DFT results

In2GaAl2As5 [R3m] (-3% biaxial strain in the (11-20) plane) was studied in DFT-PBEsol, where its volume equals 24.0 Å³/atom.
Within DFT-PBEsol, ordered Mg0.5Zn0.5O [R-3m] (-1% biaxial strain in the (0001) plane) is found to have a volume of 9.4 Å³/atom.
Within DFT-PBE, PbAl2ZrO6 [P4/mmm] is found to have a volume of 10.4 Å³/atom.
Within PBE+D3(BJ), TaPt3S6Se2 [P2/m] (+2% biaxial strain in the (100) plane) is found to have a volume of 19.2 Å³/atom.
Within MACE-MPA-0 (machine-learned potential), Ni2CoSi6 [Immm] (-1.6% biaxial strain in the (001) plane) is found to have a volume of 13.0 Å³/atom.
Within DFT-PBE, GeSiO3 [Amm2] is found to have a volume of 12.2 Å³/atom.
TiNi6Al [P4/mmm] was studied in EAM (force field), where its volume equals 12.2 Å³/atom.
NbZr2HfO8 [Pmm2] (+3% uniaxial strain along [100]) was studied in PET-MAD-S 1.6 (machine-learned potential), where its volume equals 11.1 Å³/atom.
Within DFT-PBEsol, TiZr2HfSi8 [Cm] is found to have a volume of 15.6 Å³/atom.
Within PBE+U, Fe3MnRb4F12 [Cmmm] is found to have a volume of 15.5 Å³/atom.
GaIn2As3 [P3m1] was studied in DFT-PBE, where its volume equals 27.7 Å³/atom.
rock-salt BaSe [Fm-3m] was studied in DFT-PBE, where its volume equals 37.3 Å³/atom. When BaSe (Fm-3m) is measured, the volume is 35.94 Å³/atom (diffraction).
Sn2ZnCdO6 [R3] (R3 order with 100% unlike pairs) was studied in DFT-PBE, where its volume equals 12.4 Å³/atom.
ordered Ge0.25Si0.75 [Pmc21] was studied in DFT (LDA), where its volume equals 20.0 Å³/atom.
Within vdW-DF-cx, NbHf2ZrSi4 [Pmmm] is found to have a volume of 17.1 Å³/atom.
Within PET-OMat-S (machine-learned potential), Ta2AlLaS8 [Cm] is found to have a volume of 24.2 Å³/atom.